At the HSE06 level, a tetragonal Bi2GaIn(110) slab [I-42d, No. 122] (6.9 Å thick film) shows a calculated E_g^dir of 0.493 eV. According to r2SCAN+SOC, trigonal Au2KTe2Tl [P-3m1, No. 164] has a cell volume per atom of 31 Å3/atom. At the HSE06 level, a trigonal AlClHgS(11-20) slab [P3m1, No. 156] (9.1 Å thick film) shows a mean nearest-neighbour (NN) spacing of 2.508 Å, a separation of the film's two opposite outermost atomic planes of 10.58 Å and a minimum interatomic distance of 2.079 Å. According to HSEsol, the (11-20) surface of Pb2SeTe [R3m] (4.3 Å film) has a calculated E_g^dir of 1.682 eV. In the lab, bulk PbSe0.5Te0.5 (alloy, Fm-3m) shows a band gap of 0.3 eV (300 K, optical gap). According to optB88-vdW, A15 Mo3Sn [Pm-3n] has a DOS near E_F (about ±0.4 eV) of 0.583 states/eV per atom. According to LDA, orthorhombic AuTa2 [Fmmm, No. 69] has a DOS near E_F (about ±0.2 eV) of 0.629 states/eV per atom and a mean Fermi velocity ⟨v_F⟩ of 5.017 10⁵ m/s. According to r²SCAN, a tetragonal Ba2HfO4(001) slab [I4/mmm, No. 139] (13.3 Å thick film) (remark: doubtful: the cell, or its vacuum, may be too small for this result) has a calculated E_g^dir of 3.408 eV. At the GGA-PBEsol level, a tetragonal Al4CrRu5(110) slab [P4/mmm, No. 123] (8.4 Å thick film) shows a work function Φ of 4.8 eV. At the LDA level, a free-standing 2D crystal of monoclinic Cl6HgPt [C2/m, No. 12] (2-layer) shows an IP of 6.7 eV. According to r²SCAN, a Zn atom occupying an Al lattice site (Zn_Al) in cubic AlF6Fr2Tl [Fm-3m, No. 225] (site fraction 1/4) (remark: doubtful) has a total spin magnetic moment of the cell of 0.250 μB and a max. atomic spin moment m_s of 0.030 μB. According to vdW-DF-cx, the (11-20) surface of Zr4C3P [R-3m] (5.1 Å film) has a work function Φ of 3.3 eV. According to r²SCAN, a trigonal CoNiP4W2(11-20) slab [P-3m1, No. 164] (8.2 Å thick film) has a work function Φ of 5.0 eV. According to BEEF-vdW, triclinic AgCu3Ge2S6 [P1, No. 1] has a DOS near E_F (about ±0.4 eV) of 0.137 states/eV per atom. According to r²SCAN, a neutral Ge-on-Fe antisite (site 2 of 2) in Fe6AlGe [P-6m2] (24-atom cell) has a mean outward relaxation of the nearest neighbours around the defect of 0.028 Å and a displacement d_max of the most displaced host atom of 0.138 Å. At the HSE12 level, rhombohedral AsBa3Ca3P5 [R3, No. 146] shows an average electron effective mass of 0.28 m0. According to r²SCAN, a P atom occupying a N lattice site (P_N) (site 3 of 8) in trigonal Mo5N8Ta2W [P3m1, No. 156] (12.5% P-doped) has a DOS near E_F (about ±0.4 eV) of 0.390 states/eV per atom. According to r²SCAN, Pb substituting for Li (next to 6 Cl) in Li4Cl3Br [Pm-3m] (1 in 32) has a total spin magnetic moment of the cell of 0.998 μB and a max. atomic spin moment m_s of 0.323 μB. According to vdW-DF3-opt1, a tetragonal AlMoRu2(110) slab [P4/mmm, No. 123] (4.2 Å thick film) has a calculated band-gap energy of 0.0 eV. According to GGA-PBEsol, PrAgSb2 [P4/nmm] has a ΔH_f of -0.7 eV/atom. At the HSE06 level, a S atom occupying a Se lattice site (S_Se) in cubic Cu3MoSe4 [P-43m, No. 215] (site fraction 1/16) (remark: doubtful: the cells may be in different spin or electronic states, so their differences needn't come from the stated change) shows a DOS near E_F (about ±0.4 eV) of 0.522 states/eV per atom. At the GGA-PBEsol level, Te substituting for P (site 4 of 4) in In7AlP8 [Fmm2] (12.5% Te) shows a calculated maximum gap around the Fermi energy of 0.540 eV and a calculated gap between the highest occupied and lowest unoccupied levels of 0.000 eV. According to LDA, a neutral missing As atom (V_As) in triclinic AsMo2S2 [P-1, No. 2] (vs. pure elements, 30 atoms/cell) (remark: doubtful: it includes the strain energy of another functional's geometry) has an E_f of 2.2 eV. According to MS-PBEl, a neutral missing Al atom (V_Al) (site 1 of 2) in rhombohedral Al2Hf3O12Sr3 [R3, No. 146] (vs. pure elements, 40 atoms/cell) (remark: doubtful: it includes the strain energy of another functional's geometry) has an E_f of 10.8 eV. According to r2SCAN+rVV10, a neutral missing Ta atom (V_Ta) in tetragonal O6Ta2Ti [P42/mnm, No. 136] (simulation box of 36 atoms) has a DOS near E_F (about ±0.4 eV) of 0.216 states/eV per atom, a spin polarisation of the electronic states near the Fermi level of 46.45 %, a total spin magnetic moment of the cell of 2.971 μB and a max. atomic spin moment m_s of 0.679 μB. At the GGA-PBEsol level, a neutral missing Y atom (V_Y) (site 3 of 4) in monoclinic Ga3Y5 [C2/m, No. 12] (32-atom cell, Y-rich growth conditions) shows an E_f of 2.9 eV. At the PET-MAD-S 1.6 (machine-learned potential) level, a neutral Au-on-Pd antisite (Au_Pd) (next to 10 Au and 2 Pd) in monoclinic Au7Pd3 [C2/m, No. 12] (30-atom cell, Au-rich growth conditions) shows an E_f of -0.1 eV. According to HSE06, an orthorhombic MoTa3W2(010) slab [Cmmm, No. 65] (13.6 Å thick film) (remark: doubtful: it includes the strain energy of another functional's geometry) has a surface energy of 3.1 J m⁻². At the r2SCAN+SOC level, a Ge atom occupying a Si lattice site (Ge_Si) in tetragonal Pd5Si2Y2 [P4/mmm, No. 123] (site fraction 1/8) shows a DOS near E_F (about ±0.4 eV) of 0.327 states/eV per atom. At the r²SCAN level, a monoclinic AlGa2P2Sb(010) slab [Cm, No. 8] (6.0 Å thick film) shows an E_vac − E_CBM of 4.9 eV. According to r2SCAN+rVV10, the (0001) surface of TaNi3 [R-3m] (6.4 Å film) has a surface energy of 2.8 J m⁻². According to MACE-MPA-0 (machine-learned potential), rhombohedral CoRh3Ru3 [R3m, No. 160] (remark: without LO-TO splitting) has a highest phonon wavenumber at q = 0 (without LO–TO splitting) of 249 cm⁻¹. At the CAM-B3LYP level, a Cd atom occupying a Cu lattice site (Cd_Cu) in orthorhombic Cu2S3Si [Cmc21, No. 36] (site fraction 1/12) (remark: doubtful) shows a calculated maximum gap around the Fermi energy of 3.714 eV. In the lab, undoped Cu2S3Si (phase not stated) shows a band gap of 2.56 eV.